First-principles data

## Mg2Al2Te5 (P-3m1)
r2SCAN+rVV10 results
G-modulus: 18 GPa
elastic modulus (E): 45 GPa

## Ga2BiAs (I-42d)
r2SCAN results
G-modulus: 35 GPa
elastic modulus (E): 86 GPa

## MgFeSn2O6 (P1)
r2SCAN+U results
G-modulus: 66 GPa
elastic modulus (E): 174 GPa

## Cu2MnAl Heusler alloy (Fm-3m)
r2SCAN results
G-modulus: 54 GPa
elastic modulus (E): 142 GPa
measured: shear modulus = 50.9 GPa (300 K, Hill average of the elastic constants measured by Michelutti et al.), Young's modulus = 132.2 GPa (300 K, Hill average of the elastic constants measured by Michelutti et al.)

## Bi4Mn3ScO12 (C2)
r2SCAN results
G-modulus: 59 GPa
elastic modulus (E): 148 GPa

## orthorhombic Ni3Sb
r2SCAN results
G-modulus: 58 GPa
elastic modulus (E): 158 GPa

## Hf2CSb (P63/mmc)
r2SCAN+rVV10 results
G-modulus: 66 GPa
elastic modulus (E): 173 GPa

## Mn4Co3 (I4/mmm)
r2SCAN results
G-modulus: 102 GPa
elastic modulus (E): 254 GPa